Calculated properties

[r2SCAN+D3(BJ)] MgHgBi (space group F-43m): density of states within about 0.2 eV of the Fermi level = 0.555 states/eV per atom
[PBEsol] Cs3Bi2 (space group C2/c), -0.5% uniaxial strain along [100]: longest distance from Bi to its first shell of neighbours = 2.939 Å, mean transverse strain = 0.163 %
[PBEsol] AlB2-type zirconium diboride (space group P6/mmm), -2.4% biaxial strain in the (0001) plane: density of states within about 0.2 eV of the Fermi level = 0.097 states/eV per atom
[LAK] RuNi (space group R-3m), +3% biaxial strain in the (0001) plane, other dimensions held: density of states within about 0.2 eV of the Fermi level = 1.266 states/eV per atom, mean Fermi velocity = 3.967 10⁵ m/s, energy relative to the unstrained cell = 39.34 meV/atom, mean in-plane stress, positive in tension = 14.70 GPa
[rigid-ion Morse (force field)] ZrTiO4 (space group P2/c), +2.4% biaxial strain in the (001) plane: energy relative to the unstrained cell = 15.84 meV/atom, mean in-plane stress, positive in tension = 8.027 GPa
[r2SCAN] MoReS2Se2, sheet (remark: doubtful): work function = 4.15 eV
[PBEsol] Pb2TiZrO6 (space group P4/mcc): volume = 13.0 Å³ per atom
[GFN1-xTB (tight binding)] rock-salt indium arsenide (space group Fm-3m): volume = 19.5 Å³ per atom [experimental value: InAs (F-43m): volume = 27.79 Å³/atom (diffraction)]
[PBEsol] ZrTiWSi6 (space group P2): density of states within about 0.2 eV of the Fermi level = 0.254 states/eV per atom
[PBEsol] molybdenum dioxide (MoO2), free-standing 2D crystal: ionization potential = 6.66 eV
[BLYP] wurtzite zinc oxide, +1.5% biaxial strain in the (0001) plane: calculated band gap = 0.82 eV [experimental value: unstrained ZnO (P63mc): band gap = 3.2 eV (300 K)]
[SevenNet-l3i5 (machine-learned potential)] Ni4GeSi3 (space group R3), -0.5% biaxial strain in the (0001) plane: energy relative to the unstrained cell = 0.215 meV/atom, mean in-plane stress, positive in tension = -0.583 GPa